Simulation summary

compound; symmetry; case; experiment; method; remark; average volume per atom [Å³/atom]
GaAlP2 (gallium aluminum phosphide); Pmm2, no. 25; -; -; r²SCAN+D3(BJ)-ATM; -; 20.2
HfMoGe (hafnium molybdenum germanide); Pnma, no. 62; +1% uniaxial strain along [010]; -; SevenNet-l3i5 (machine-learned potential); -; 17.3
skippenite (Bi2Se2Te); R-3m; -1.5% biaxial strain in the (0001) plane; unstrained Bi2Se2Te (R-3m): volume 29.43 Å³/atom (diffraction); HSE06+D3(BJ); -; 28.5
CaCu3Si (calcium copper silicide); I4mm, no. 107; -; -; DFT (r2SCAN); -; 16.2
intermetallic Hf2TiMnAl3; P6mm, no. 183; -; -; WC; doubtful; 16.5
MgPb2S3 (magnesium lead sulfide); P3m1, no. 156; -; -; CAM-B3LYP; -; 31.1
In4PAs3; P-4m2; -; -; r²SCAN-L; -; 28.0
Li2TlPO4; I-42m, no. 121; -0.5% uniaxial strain along [100]; -; PET-MAD-S 1.6 (machine-learned potential); -; 12.4
GaBNP; P3m1, no. 156; at 6 GPa; -; r²SCAN-L; -; 11.5
SrYAgSe3 (strontium yttrium silver selenide); Cmcm, no. 63; -; -; hybrid DFT (HSE06); -; 25.8
intermetallic TiNbWAl; P4mm, no. 99; at 5 GPa; -; DFT (LDA); -; 15.3
intermetallic BaSrPdAg; Amm2, no. 38; +2% biaxial strain in the (001) plane; -; DFT (r2SCAN); -; 31.9
CsZnAs (cesium zinc arsenide); P6_3/mmc, no. 194; -; -; PET-OMAD-S (machine-learned potential); -; 29.8
AuAgSn; F-43m; -; -; N12; -; 22.1
BeZnSe2; P-4m2; -1% uniaxial strain along [001]; -; CHGNet 0.3.0 (machine-learned potential); -; 20.0
Hg6Se4TeS; Cm, no. 8; -; -; DFT (r2SCAN); -; 29.9